formula; space group; case; theory; remark; result; expt.
LiP₃; Pmn2₁, No. 31; -; r2SCAN+rVV10; -; "mass density 2.15 g/cm3; signed distance to the hull of all other phases (positive above) 70 meV atom⁻¹; E_coh per atom 3.36 eV/atom"; -
RbBa2Sr2Ca2H5S4; Ccce; -; r2SCAN+U ΔSCF, scaled to measurement; -; estimated position of the lowest-energy 4f–5d absorption of trivalent cerium 2.07 eV; -
InN; F-43m; -; r2SCAN+rVV10; -; atomic volume 15.5 Å3/atom; InN (P63mc): volume 15.39 Å³/atom (diffraction)
Ba₅Sb₄Te₃; P3̄m1, No. 164; -; PBEsol; -; calculated energy gap 0.00 eV; -
LiLaOTe; P4/nmm, No. 129; -; r2SCAN+rVV10; -; calculated energy gap 2.61 eV; -
Tl₂Zn₃Mo₆O₁₆; R3̄m, No. 166; -; the study of doping limits (r2SCAN+rVV10, against HSE06's band edges); -; "p-type doping limit relative to the valence band maximum 1.79 eV; n-type pinning energy below the CBM 0.51 eV"; -
Ti4ReN5; I4/m; -; r2SCAN; -; K_0 309 GPa; -
Cs₂Cd₃Te₄; Ibam, No. 72; start: r²SCAN; G₀W₀@r2SCAN; -; "minimum direct band gap E_g (G0W0 on r2SCAN) 2.97 eV; offset of the smallest direct gap above the band gap in G0W0 starting from r2SCAN 0.00 eV"; band gap 2.45 eV (direct)
NaLa₄Pd₁₅; P4/mmm, No. 123; -; r2SCAN; the magnetic order is undecided; magnetic moment 0.03 Bohr magnetons per atom; -
Sr2InN; Cmcm; -; r2SCAN; -; K_0 39 GPa; -
Mo₂GaB₂; P4/mbm, No. 127; -; r2SCAN; -; atomic volume 10.9 Å3/atom; -
TlBaCaY(C₂O₄)₄·8H₂O; I4̄, No. 82; -; HSE06; -; calculated energy gap 4.57 eV; -
YRu₂Si₂; I4/mmm, No. 139; -; r2SCAN; -; mean formation energy of a set of vacancies 3.09 eV; -
cobalt(III) oxide; Pbcn, No. 60; -; HSE06; -; calculated smallest valence-to-conduction band separation at the same k-point 3.58 eV; -
Sr₆Mg₁₉Al₄; F4̄3m, No. 216; -; r2SCAN; the magnetic order is undecided; magnetic moment 0.03 Bohr magnetons per atom; -
Ti8GaGe2As; Pmm2; no spin; r2SCAN; -; "mass density 5.97 g/cm3; E_coh per atom 4.85 eV/atom; electronic density of states at the Fermi level N(E_F) 0.237 per eV per atom"; -